{"formula": "ordered Mg0.4Zn0.6O", "sg": "R3m", "xc": "rigid-ion Morse (force field)", "remark": "without LO-TO splitting", "highest Γ-point phonon frequency [cm^-1]": 710}
{"formula": "Pt1 S4 Zr1", "case": "sheet, uniaxial ΔL/L0 = -2% along the in-plane direction orthogonal to a shortest lattice vector", "xc": "GFN1-xTB (tight binding)", "remark": "without LO-TO splitting", "highest Γ-point phonon frequency [cm^-1]": 318}
{"formula": "Cd1 Mg2 Pb1", "sg": "F-43m", "xc": "LAK", "DOS within ~0.2 eV of EF [states/eV per atom]": 0.356}
{"formula": "Ag1 In1 Li4 Sn2", "sg": "R-3m", "xc": "PET-MAD-S 1.6 (machine-learned potential)", "ΔHf [eV/atom]": -0.3}
{"formula": "Ag1 Br1 S1 Sr1", "sg": "P4/nmm", "xc": "LDA", "computed band-gap energy [eV]": 0.8}
{"formula": "Ni4 O8 Sn1 Ti1", "sg": "F-43m", "xc": "PBEsol", "remark": "not the ground state", "mean atomic volume [Å^3/atom]": 11}
{"formula": "ω-Ta", "xc": "PBEsol", "second-order elastic constant C44 [GPa]": -6.03}
{"formula": "CsLaAl2As2", "sg": "Pm", "xc": "PBE+D4", "ΔHf [eV/atom]": -0.4}
{"formula": "LiIn", "sg": "Fd-3m", "xc": "PBE", "minimum optical phonon frequency ω_min at the Γ point (imaginary modes negative) [cm^-1]": 122.8}
{"formula": "Hf3ZrC2N2", "sg": "I4/mmm", "xc": "PBEsol", "mean atomic volume [Å^3/atom]": 12}
{"formula": "Li2TaNbO6", "sg": "R-3", "case": "-1.5% biaxial strain in the (0001) plane", "xc": "HSE06@PBE", "computed minimum direct energy gap [eV]": 4.918}
{"formula": "Ge1 O8 Si2 Ti1", "sg": "P3m1", "xc": "AM05", "direction-averaged hole mass mh (harmonic mean) [m_e]": 1.797}
{"formula": "ordered Si0.25Ge0.75", "sg": "P-4m2", "case": "under biaxial strain of +1.2% in the (001) plane", "xc": "PBEsol", "minimum optical phonon frequency ω_min at the Γ point (imaginary modes negative) [cm^-1]": 82.10}
{"formula": "Br6 Cs2 In1 Li1", "sg": "P4/mmm", "case": "at the lattice parameters of Cs2LiInI6", "xc": "PBEsol", "computed minimum direct energy gap [eV]": 1.090}
{"formula": "rhombohedral Al4C3", "sg": "R-3m", "case": "-0.8% biaxial strain in the (0001) plane", "observed": "unstrained Al4C3 (R-3m): a = 3.33, c = 24.89 Å (X-ray diffraction); unstrained Al4C3 (hexagonal, R-3m): density 2.95 g/cm³ (298 K)", "xc": "PBE", "lattice parameter a [Å]": 3.327, "unit-cell edge length c [Å]": 25.18, "ρ [g/cc]": 2.971, "average nearest-neighbour interatomic distance [Å]": 1.968, "shortest C–neighbor distance in the first coordination shell [Å]": 1.928, "longest center-to-vertex distance in the C coordination polyhedron [Å]": 2.192}
{"formula": "PbCdSeTe", "sg": "R3m", "case": "-1.6% uniaxial strain along [0001]", "xc": "r2SCAN", "remark": "without LO-TO splitting", "highest Γ-point phonon frequency [cm^-1]": 134}
{"formula": "Al1 B2 P2 Sb1", "sg": "P3m1", "xc": "B3LYP", "computed band-gap energy [eV]": 1.8}
{"formula": "ZnGeN2", "sg": "P-6m2", "xc": "r2SCAN", "remark": "doubtful", "Fermi-level density of states [states/eV per atom]": 0.381}
{"formula": "hcp Ir", "sg": "P63/mmc", "case": "-3% biaxial strain in the (0001) plane", "observed": "unstrained Ir (Fm-3m): volume 14.15 Å³/atom (diffraction)", "xc": "SevenNet-0 (machine-learned potential)", "mean atomic volume [Å^3/atom]": 14}
{"formula": "hexagonal HgO", "sg": "P3121", "xc": "r2SCAN", "remark": "doubtful: it includes the strain energy of another functional's geometry", "energy relative to the Pnma phase [meV per atom]": 3.52}
{"formula": "Bi1 Sb3 Se2 Te4", "sg": "R3m", "xc": "LDA", "ΔHf [eV/atom]": -0.2}
{"formula": "Sb4AlP2As3", "sg": "I-4m2", "case": "on the lattice of In4AlP2As3", "xc": "AM05", "DOS within ~0.2 eV of EF [states/eV per atom]": 0.451}
{"formula": "hcp Ru", "sg": "P6_3/mmc", "case": "under biaxial strain of -3% in the (10-10) plane", "xc": "PBEsol", "DOS within ~0.2 eV of EF [states/eV per atom]": 0.762, "⟨vF⟩ [10⁵ m/s]": 6.952}
{"formula": "C1 O2 Ti2", "sg": "I-4m2", "case": "+2% axial strain in the [100] direction", "xc": "PBEsol", "computed minimum direct energy gap [eV]": 0.819}